Computed values

* CsHgBrI2 in P21/m: GGA-PBEsol (remark: doubtful) direction-averaged hole mass mh (harmonic mean) 1.367 mₑ
* HfIn2 in No. 123, V_Hf^{0} center, 24-atom supercell: GGA-PBEsol DOS within ~0.4 eV of EF 0.715 states/eV per atom
* GaAl3P3Bi in R3m: r²SCAN bulk modulus 74 GPa
* CoCu2 in No. 10, (001) slab, thickness t = 12.3 Å: r²SCAN magnetization M 0.61 μB per atom
* Sc2ZrN3 in No. 164, (10-10) slab, thickness t = 11.0 Å: optB88-vdW work function φ 3.53 eV
* BeZnSi2P4 in No. 82, Bi_Zn center, site fraction 1/5: PBEsol+D3(BJ) (remark: doubtful: it includes the strain energy of another functional's geometry) substitution energy 3.22 eV
* SrHgPb in No. 186: r²SCAN cell parameter a 5.046 angstrom, cell length c 8.303 angstrom, density 8.985 g/cc, average nearest-neighbor distance ⟨dNN⟩ 3.118 angstrom, minimum distance between any two atoms 3.015 angstrom [observed: a = 4.995, c = 8.172 Å (cell quoted from ICSD entry 602710)]
* Ba2CuZn in P63/mmc: r²SCAN cell parameter a 4.538 angstrom, cell length c 16.91 angstrom, density 4.443 g/cc, average nearest-neighbor distance ⟨dNN⟩ 2.994 angstrom, minimum distance between any two atoms 2.620 angstrom